## orthorhombic intermetallic TaWRe (Amm2)
MS2 results
electronic density of states near the Fermi level (within about 0.2 eV): 0.500 states/eV per atom

## rhombohedral potassium lithium niobium oxide (KLiNb2O6) (R3)
r²SCAN results
computed direct gap Eg,dir: 3.085 eV

## tetragonal barium titanium tin oxide (Ba2TiSnO6) (P4/mmm), under biaxial strain of -1.5% in the (001) plane
rigid-ion Morse (force field) results
total energy per atom referenced to zero strain: 5.187 meV per atom
average in-plane stress (tensile positive): -4.246 GPa

## orthorhombic intermetallic MnFeCo2Ni4 (Pmm2), +2.25% biaxial strain parallel to (001), zero out-of-plane strain
GGA-PBEsol results
magnetization M: 1.39 μ_B/atom

## SnS (stannous sulfide), two-dimensional crystal, in the SnSe lattice
LDA results
effective mass of electrons: 0.19 m₀

## VCo2Ge (Fm-3m), on the lattice of VCo2Si
LDA results
electronic density of states near the Fermi level (within about 0.2 eV): 1.331 states/eV per atom
mean Fermi speed: 1.630 10⁵ m/s
spin polarization ratio near the Fermi energy: -12.44 %
maximum local spin moment: 0.765 μB

## rhombohedral thallium gallium aluminum phosphide (TlGa3AlP5) (R3m)
HSE results
computed direct gap Eg,dir: 1.431 eV

## MnP-type NiSi (Pnma), +1.2% uniaxial strain along [001]
CHGNet 0.3.0 (machine-learned potential) results
remark: doubtful: it relaxed to a cell whose proportions differ from the given one's by over 8%
total energy per atom referenced to zero strain: 0.280 meV per atom
longitudinal stress in uniaxial tension (+) or compression (−): 0.658 GPa

## L12 Co3Ta
GGA-PBE results
electronic density of states near the Fermi level (within about 0.2 eV): 0.930 states/eV per atom
mean Fermi speed: 2.597 10⁵ m/s
Drude ħω_p (rms average over x, y and z): 4.264 eV
direction-averaged resistivity scaling figure of merit (ρ0λ): 10.17 10⁻¹⁶ Ω m²

## rhombohedral cesium zinc zirconium fluoride (Cs2Zn3ZrF12) (R-3m)
LDA results
effective mass of electrons: 0.52 m₀

## tetragonal tungsten molybdenum carbide (WMoC) (I-4m2), +1.6% strain along [110], no Poisson relaxation
SevenNet-l3i5 (machine-learned potential) results
total energy per atom referenced to zero strain: 3.979 meV per atom
longitudinal stress in uniaxial tension (+) or compression (−): 6.180 GPa

## orthorhombic sodium chromate(VI)
PET-OMat-S (machine-learned potential) results
V/N: 14.3 Å³ per atom
lab value: volume = 13.84 Å³/atom (diffraction)

## GaAlS3 (R32)
WC results
computed energy gap: 1.32 eV

## triclinic HgZnAg2As2S6 (P1)
r²SCAN results
crystal density: 5.208 g/cm^3
mean NN distance: 2.338 angstrom
unit-cell parameter a: 6.491 angstrom
cell length b: 6.508 angstrom
lattice parameter c: 7.753 angstrom
mean distance between the zinc site and the 4 closest atoms: 2.376 angstrom

## rhombohedral titanium iron oxide (TiFeO3) (R3c), under biaxial strain of +2.25% in the (0001) plane
PET-OMat-S (machine-learned potential) results
total energy per atom referenced to zero strain: 9.946 meV per atom
average in-plane stress (tensile positive): 6.558 GPa

## monoclinic Bi2Sb2As3Br3 (Cm), uniaxial strain ∥ [010]: -1.2%
LDA results
electronic density of states near the Fermi level (within about 0.2 eV): 0.266 states/eV per atom